Rh2O3(II)-type In2O3 by r²SCAN => lattice parameter a 7.974 Å, cell length b 5.516 Å, c-axis lattice parameter 5.611 Å, mass density 7.471 g/cc, mean nearest-neighbor separation 2.142 Å [measured: a = 7.929, b = 5.482, c = 5.59 Å (powder, on the paper's own axes); In2O3 (cubic, Ia-3): density 7.18 g/cm³ (298 K)]
NbTiLa2Ge2 (space group P-4m2, tetragonal) by r²SCAN => lattice parameter a 4.105 Å, c-axis lattice parameter 8.452 Å, mass density 6.574 g/cc, mean nearest-neighbor separation 2.861 Å, minimum first-shell distance around Nb 2.747 Å, maximum distance from Nb to its first-shell neighbors 2.903 Å
Ca2SrF6 (space group P-31m, trigonal), +1.6% (0001) biaxial strain by HSE06 => lattice parameter a 6.046 Å, c-axis lattice parameter 4.871 Å, mass density 3.034 g/cc, mean nearest-neighbor separation 2.295 Å, minimum first-shell distance around F 2.274 Å, maximum distance from F to its first-shell neighbors 2.464 Å
Cu2ScO4 (space group I41/a, tetragonal) by r²SCAN => lattice parameter a 5.430 Å, c-axis lattice parameter 9.354 Å, mass density 5.684 g/cc, mean nearest-neighbor separation 1.911 Å, average distance d_avg from Sc to the 8 nearest atoms 2.249 Å
BaMgGe (space group Pnma) by r²SCAN => lattice parameter a 8.223 Å, cell length b 4.772 Å, mass density 4.560 g/cc, mean nearest-neighbor separation 3.031 Å [measured: BaMgGe (anti-PbFCl type, P4/nmm): density 4.56 g/cm³ (from cell volume, X-ray)]
Hf2CN4 (space group P-3m1, trigonal), -1% [0001] uniaxial strain by HSE06 => lattice parameter a 3.514 Å, c-axis lattice parameter 7.918 Å, mass density 8.334 g/cc, mean nearest-neighbor separation 1.712 Å, minimum first-shell distance around C 1.222 Å, maximum distance from C to its first-shell neighbors 1.222 Å
Mg2SiO4 (space group P-3m1, trigonal) by r²SCAN => lattice parameter a 5.939 Å, c-axis lattice parameter 4.777 Å, mass density 3.202 g/cc, mean nearest-neighbor separation 1.768 Å, average distance d_avg from Si to the 4 nearest atoms 1.645 Å [measured: Mg2SiO4 (forsterite, Pnma): density 3.222 g/cm³ (298 K, specific gravity)]
Pt2Cs4S2TeSe (space group Cm, monoclinic), at 8 gigapascals by r²SCAN => lattice parameter a 8.028 Å, cell length b 10.24 Å, c-axis lattice parameter 7.431 Å, mass density 7.319 g/cc, mean nearest-neighbor separation 2.772 Å, minimum first-shell distance around Se 2.452 Å
1T-SnSSe, +3% [11-20] uniaxial strain by r2SCAN+D3(BJ) => lattice parameter a 3.750 Å, mass density 5.105 g/cc, mean nearest-neighbor separation 2.607 Å, minimum first-shell distance around Sn 2.576 Å, maximum distance from Sn to its first-shell neighbors 2.708 Å, average lateral strain -0.851 %
MoSTe (space group R3m), +2% biaxial strain in the (0001) plane by r2SCAN+D3(BJ) => lattice parameter a 3.417 Å, c-axis lattice parameter 19.27 Å, mass density 6.534 g/cc, mean nearest-neighbor separation 2.534 Å, minimum first-shell distance around Mo 2.442 Å, maximum distance from Mo to its first-shell neighbors 2.718 Å
Co3Nb (space group Fmmm, orthorhombic) by r²SCAN => lattice parameter a 5.103 Å, cell length b 5.104 Å, c-axis lattice parameter 7.473 Å, mass density 9.203 g/cc, mean nearest-neighbor separation 2.552 Å, average distance d_avg from Co to the 12 nearest atoms 2.582 Å
CuNiLaCa (space group Amm2, orthorhombic), -1.5% [001] uniaxial strain by r²SCAN => lattice parameter a 4.159 Å, cell length b 4.027 Å, c-axis lattice parameter 11.03 Å, mass density 5.414 g/cc, mean nearest-neighbor separation 2.762 Å, minimum first-shell distance around Ni 2.524 Å